When KGaGeSeS<sub>3</sub> (No. 1) is calculated with r²SCANh, the calculated bandgap is 3.5 eV. We ran PBEsol+DMFT on Nb<sub>2</sub>AgC (No. 166) and found that its calculated bandgap is 0.0 eV. When SrCaPt<sub>3</sub>Zn (No. 160) (at 20 GPa) is calculated with r2SCAN, the calculated bandgap is 0.0 eV. When dizinc titanate (Zn<sub>2</sub>TiO<sub>4</sub>) (No. 227) (at the lattice parameters of Zn<sub>2</sub>HfO<sub>4</sub>) is calculated with RS-DDH, the calculated bandgap is 5.3 eV. In the lab, unstrained Zn2TiO4 (cubic inverse spinel, Fd-3m) shows an optical gap of 3.56 eV (direct Tauc plot, phase assigned within multiphase powder, diffuse reflectance Tauc plot). We ran HSE06 on Pd2CuSn4 (R-3m) (+5.4% shear strain between [0001] and [1-100]) and found that its calculated bandgap is 0.0 eV. When Be<sub>2</sub>SSe (No. 122) (at 15 GPa) is calculated with HSE06, the calculated bandgap is 3.4 eV. When ScRhPt2 (P4/mmm, no. 123) (under uniaxial strain of -2% in the [100] direction) is calculated with OFR2, the calculated bandgap is 0.0 eV. When Ag<sub>5</sub>BrI<sub>4</sub> (No. 139) is calculated with mBEEF, the calculated bandgap is 1.2 eV. We ran PBE0 on Ti<sub>2</sub>Pt<sub>2</sub>GeSi (No. 160) and found that its calculated bandgap is 2.3 eV. When B<sub>4</sub>AlSb<sub>3</sub>As<sub>2</sub> (No. 44) (ε_[001] = +1.5%, uniaxial) is calculated with HSE06, the calculated bandgap is 0.0 eV. We ran optB88-vdW on VAu<sub>4</sub> (No. 139) and found that its calculated bandgap is 0.0 eV. We ran HSE06 on LiZn<sub>2</sub>GaPb (No. 119) (at the lattice parameters of LiZn<sub>2</sub>GaAl) and found that its calculated bandgap is 0.0 eV. We ran HSE06 on β-tellurium(VI) oxide (ε_[0001] = -1.6%, uniaxial) and found that its calculated bandgap is 3.0 eV. Experiment gives unstrained TeO3 (VF3-type rhombohedral (phase I, beta-TeO3), R-3c) a band gap of 3.25 eV (powder). We ran r²SCAN+D3(BJ) on zinc-blende BeS (F-43m) (+1% uniaxial strain along [110]) and found that its calculated bandgap is 3.5 eV. Measurements on unstrained BeS (F-43m) find a band gap of 5.5 eV. When SrCaNI (No. 186) is calculated with GW (G₀W₀@HSE06), the calculated bandgap is 3.5 eV. When W<sub>3</sub>Si<sub>2</sub> (No. 127) is calculated with HSE06, the calculated bandgap is 0.0 eV. We ran HSEsol on AuAg (No. 129) and found that its calculated bandgap is 0.0 eV. We ran CAM-B3LYP on Li<sub>3</sub>ClIBr (No. 9) and found that its calculated bandgap is 8.3 eV. When Tl<sub>2</sub>O<sub>2</sub>ClI (No. 25) is calculated with HSE06+D3(BJ), the calculated bandgap is 0.7 eV. We ran HSE06 on W<sub>2</sub>VMo (No. 225) (at the lattice parameters of Nb<sub>2</sub>VMo) and found that its calculated bandgap is 0.0 eV. We ran HSE06 on Co<sub>2</sub>SnGe<sub>2</sub> (No. 164) (at the lattice parameters of Co<sub>2</sub>GaGe<sub>2</sub>) and found that its calculated bandgap is 0.0 eV. When Ba<sub>3</sub>Ca (No. 225) (at the lattice parameters of Ba<sub>3</sub>Sr) is calculated with MS2, the calculated bandgap is 0.0 eV. We ran DD-RSH-CAM on K<sub>2</sub>LiYI<sub>6</sub> (No. 146) and found that its calculated bandgap is 5.6 eV. We ran MS-PBEl on SnHf<sub>2</sub>SiO<sub>8</sub> (No. 12) (at the lattice parameters of SnGe<sub>2</sub>SiO<sub>8</sub>) and found that its calculated bandgap is 3.2 eV. We ran HSE06 on CaCu<sub>2</sub>SiS<sub>4</sub> (No. 121) (ε_[100] = +1.6%, uniaxial) and found that its calculated bandgap is 3.1 eV. We ran HISS on CsKGe<sub>2</sub>F<sub>6</sub> (No. 6) and found that its calculated bandgap is 5.1 eV. We ran HSE06 on Zr3SSeTe4 (P3m1, no. 156) (under biaxial strain of -1% in the (0001) plane) and found that its calculated bandgap is 0.0 eV. When Zr4InB2Se (P-6m2) (on the lattice of Zr4InC2Se) is calculated with HSE06, the calculated bandgap is 0.0 eV. We ran HSE06 on In<sub>3</sub>Ga<sub>4</sub>PAs<sub>6</sub> (No. 8) and found that its calculated bandgap is 0.9 eV. We ran r2SCAN on tetra-auricupride (AuCu) (ε_[001] = -1.6%, uniaxial) and found that its calculated bandgap is 0.0 eV. When Mg2STe (P3m1) (-2% uniaxial strain along [0001]) is calculated with sX-LDA, the calculated bandgap is 2.1 eV. We ran HSE06 on Rb2TeO3 (P321) and found that its calculated bandgap is 4.8 eV.